Computed values

1. GeSi3 [P3m1]: GFN1-xTB (tight binding) volume 22.6 Å³ per atom
2. PtRb₂C₂ [P-3m1, no. 164], biaxially strained by +3% in the (0001) plane: DFT-PBEsol volume 27.3 Å³ per atom; vs experimental value: unstrained PtRb2C2 (P-3m1): volume = 26.08 Å³/atom (diffraction)
3. L12 Rh₃Sc: PET-OMAD-S (machine-learned potential) volume 14.5 Å³ per atom; vs experimental value: volume = 14.83 Å³/atom (diffraction)
4. NiRu [R-3m, no. 166]: DFT-PBEsol volume 12.0 Å³ per atom
5. B3 BeSe: DFT-PBE volume 17.4 Å³ per atom
6. Cr3Si-type PtV₃: DFT-PBEsol volume 13.4 Å³ per atom; vs experimental value: volume = 13.95 Å³/atom (diffraction)
7. hcp Cd [P63/mmc]: DFT-PBE volume 22.8 Å³ per atom; vs experimental value: volume = 21.59 Å³/atom (diffraction)
8. face-centered cubic Pd, biaxially strained by +1.5% in the (001) plane: GFN1-xTB (tight binding) volume 15.9 Å³ per atom; vs experimental value: unstrained Pd (Fm-3m): volume = 14.75 Å³/atom (diffraction)
9. AlN [F-43m]: DFT-PBEsol volume 10.5 Å³ per atom; vs experimental value: AlN (P63mc): volume = 10.43 Å³/atom (diffraction)
10. TaHfC₂ [P4/mmm, no. 123]: DFT-PBE volume 11.8 Å³ per atom
11. rock-salt NaBr [Fm-3m]: rSCAN volume 26.3 Å³ per atom; vs experimental value: volume = 26.65 Å³/atom (305 K, diffraction)
12. TiWC [I-4m2]: PW91 volume 13.0 Å³ per atom
13. CaCN₂ [R-3m, no. 166]: PET-OMAD-S (machine-learned potential) volume 14.3 Å³ per atom; vs experimental value: volume = 14.54 Å³/atom (diffraction)
14. HfSnO₄ [Cmmm, no. 65]: DFT-r2SCAN volume 12.3 Å³ per atom
15. rock-salt BaO [Fm-3m]: PBE+D3(BJ) volume 21.4 Å³ per atom
16. MgGeN₂ [P3m1, no. 156]: PET-OMAD-S (machine-learned potential) volume 12.0 Å³ per atom